First-principles data

In the lab, Cs2SnGeI6 (alloy, R3m) shows a band gap of 1.5 eV (film, optical absorption). With PBE, we obtain for Cs2SnGeI6 (space group P4/m) (-3% uniaxial strain along [001]) a computed bandgap energy of 0.48 eV.
With HSE06@PBE, we obtain for ordered Ba0.5Sr0.5Hf0.5Zr0.5O3 (space group F-43m) a computed bandgap energy of 5.27 eV.
With TASK, we obtain for ordered In0.75Ga0.25Te (space group P3m1) ((0001) in-plane biaxial strain of -2%) a computed bandgap energy of 1.43 eV.
With PBE+D3(BJ), we obtain for ordered W0.25Mo0.75S2 (space group Pmm2) (+2.4% (001) biaxial strain, out-of-plane dimension fixed) a computed bandgap energy of 0.89 eV.